DFT results

We ran PBEsol on cubic SRO [Pm-3m] and found that its magnetic moment is 0.3 μB per atom. Experiment gives SrRuO3 (orthorhombic distorted perovskite (GdFeO3 type), Pnma) a saturation moment per atom of 0.28 μB (high-field magnetization).
When Cd2SSe [I-42d] is calculated with HSE06, the average volume per atom is 27 Å³ per atom.
We ran r²SCAN on a neutral vacancy on the Au sublattice (site 1 of 3) in PdAu3 [Pmm2] (32-atom cell) and found that its average outward movement of the atoms coordinating the defect site is -0.053 angstrom and its maximum atomic displacement in the host lattice is 0.095 angstrom.
We ran MACE-MPA-0 (machine-learned potential) on Ga2Ge2O7 [P2_1/c] (remark: without LO-TO splitting) and found that its highest Γ-point phonon frequency is 956 cm^-1.
We ran LDA on a neutral Hg vacancy in CdHg2S3 [I-4m2] (30-atom cell) and found that its calculated HOMO-LUMO gap is 0.000 eV.
We ran mBEEF on neutral H at an interstitial site in CaSc2Pd2 [P4/mbm] (30-atom cell) and found that its DOS within ~0.4 eV of EF is 0.745 states/eV per atom.
When a Ni-on-Zn substitution in chalcopyrite zinc germanium arsenide (10% Ni) is calculated with r²SCAN (remark: doubtful: the moment doesn't fit the electron count, so bands are partly filled on this k-mesh), the net spin magnetization integrated over the cell is 1.185 Bohr magnetons and the maximum site-projected spin moment is 0.710 Bohr magnetons.
When CoCNO2H5Cl2 [C2/c] is calculated with PBEsol+DMFT, the largest persistent d-electron local moment in the paramagnet is 2.867 Bohr magnetons and the max. instantaneous d moment is 2.892 Bohr magnetons.